DFT results

HfTa2NbC4 (space group Pmm2, No. 25) was studied in PET-OMAD-S (machine-learned potential), where its shear modulus (Hill average) equals 156.6 GPa, its Young's modulus (Hill average) equals 396.0 GPa, its Poisson's ratio (Hill average) equals 0.264, its longitudinal speed of sound in a polycrystal equals 6.232 km/s, its transverse speed of sound in a polycrystal equals 3.528 km/s and its elastic Debye temperature equals 521.5 K.
Within DFT-LDA, MgCd3Te4 (space group Cc, No. 9) (remark: doubtful: it includes the strain energy of another functional's geometry) is found to have an energy relative to the Pm order of -0.146 meV/atom.
Within RPBE+D3, GeSi3O8 (space group Immm, No. 71) (+0.75% isotropic strain within the (001) plane) is found to have an energy relative to the unstrained cell of 1.824 meV/atom and a mean in-plane stress, positive in tension of 5.619 GPa.
RuCoGa2 (space group Fm-3m) was studied in MS2 (remark: doubtful), where its density of states within about 0.2 eV of the Fermi level equals 0.287 states/eV per atom.
Ba2YInSe5 (space group Cmc21, No. 36) was studied in r2SCAN meta-GGA, where its volume equals 30.4 Å³ per atom. Experiment gives it a volume of 29.37 Å³/atom (153 K, diffraction).
Within MACE-MPA-0 (machine-learned potential), lacunar spinel Mo4AlS8 (space group F-43m, No. 216) (+1.5% isotropic strain within the (001) plane) is found to have a volume of 18.4 Å³ per atom. As measured, unstrained Mo4AlS8 (F-43m) has a volume of 17.65 Å³/atom (diffraction).
Within DFT-LDA, CdZnS2 (space group P-4m2, No. 115) is found to have a volume of 21.1 Å³ per atom.
SiGe (space group P3m1, No. 156) was studied in GGA-PBE, where its volume equals 21.9 Å³ per atom.
Within PET-OMAD-S (machine-learned potential), Ti4Si3Ge (space group Cmmm) is found to have a formation energy of -0.60 eV per atom.
Within PET-MAD-S 1.6 (machine-learned potential), Zn4SeTe3 (space group R3m) is found to have a formation energy of -0.64 eV per atom.
Within DFT-LDA, TlGaBi2 (space group P4/mmm) (on the lattice of TlInBi2) is found to have a density of states within about 0.2 eV of the Fermi level of 0.467 states/eV per atom.
Ba2Bi (space group I4/mmm, No. 139) (+2% isotropic strain within the (001) plane) was studied in GGA-PBE, where its lattice constant a equals 5.480 Å, its lattice constant c equals 19.14 Å, its density equals 5.588 g/cm³, its mean distance to the nearest neighbour equals 3.633 Å, its shortest distance from Ba to its first shell of neighbours equals 3.574 Å and its longest distance from Ba to its first shell of neighbours equals 4.721 Å.